| formula | space group | functional | remark | result | experiment |
|---|---|---|---|---|---|
| kyawthuite (BiSbO4) | C2/c | DFT-HSE06 | without LO-TO splitting | highest phonon wavenumber at q = 0 (without LO–TO splitting) 801 cm⁻¹ | highest zone-centre phonon = 783 cm⁻¹ (powder, Raman) |
| Ga4P3SCl | Pca21 | r²SCAN+D4 | - | smallest separation ΔE_min to the next band for near-edge hole states 0.08 eV; minimum eigenvalue of the hole effective-mass tensor 0.31 m_e; energy separation between the highest and second-highest valence bands at the VBM k-point 0.13 eV; hole effective mass averaged in the layer plane 0.46 m_e; magnitude of the exchange splitting of the conduction band edge 0.00 eV; energy separation between the VBM and the opposite-spin valence band edge 0.00 eV | - |
| BiPb₂O₂ | P2₁/m | rev-vdW-DF2 | - | magnetization M 0.0 μ_B/atom | - |
| 1T-NbSe2 | P-3m1 | DFT-r2SCAN | - | calculated band gap Eg 0.0 eV | NbSe2 (2H, P63/mmc): band gap = 0 eV (a metal, no gap) |